Calculated properties

compound & symmetry & functional & V/N [A^3/atom] & experiment \\
\hline
Hg2Al2Te5 & C2 & r²SCAN+rVV10 & 32.5 & - \\
PbTaO2N & P3_1 & r²SCAN & 13.5 & - \\
Cs2La2S3 & P-3m1 & rev-vdW-DF2 & 36.1 & - \\
CaCd3(OH)S3Cl & Pmc2_1 & HSE06+D3 & 21.1 & - \\
MgNiGa2(BO3)4 & P-1 & r²SCAN & 8.6 & - \\
higher manganese silicide Mn4Si7 & - & HSE & 12.4 & volume = 12.16 Å³/atom (diffraction) \\
Y11W12SbO48 & P1 & r²SCAN+U & 13.1 & - \\
CsTa6Si6N15F & P-6 & r²SCAN & 12.9 & - \\
Zr2BeGe2SiSe & P4/nmm & r²SCAN & 17.0 & - \\
Cu4HfW3O16 & P1 & r²SCAN & 10.8 & - \\
Zn2Sc3In5Sn2O18 & P3 & r²SCAN & 12.0 & - \\
Zr5Sn6Se16 & Cm & rev-vdW-DF2 & 26.8 & - \\